Simulation summary

Task: estimate the mBEEF result for MgIn2Se4 (magnesium indium selenide) (P-42m) (remark: doubtful: it includes the strain energy of another functional's geometry).
Answer: energy relative to the R-3m structure -6.20 meV/atom

In the lab, unstrained WCo3 (P63/mmc) shows a = 5.12, c = 4.116 Å (quoted from experiment).
Q: What does GGA-PBEsol give for D019 WCo3 (ε_biax = -0.8% in the (10-10) plane)?
A: The lattice constant c is 4.012 Å, the density is 13.57 g/cm³, the mean distance to the nearest neighbour is 2.454 Å, the shortest distance from Co to its first shell of neighbours is 2.431 Å, the longest distance from Co to its first shell of neighbours is 2.608 Å and the strain normal to the (10-10) plane is 0.580 %.

Task: estimate the SevenNet-l3i5 (machine-learned potential) result for Cs2SrF4 (I4/mmm).
Answer: volume 25.0 Å³ per atom

Task: estimate the PET-OMAD-S (machine-learned potential) result for YTi3N4 (P6_3/mmc) (fixed YHf3N4 cell).
Answer: bulk modulus 130 GPa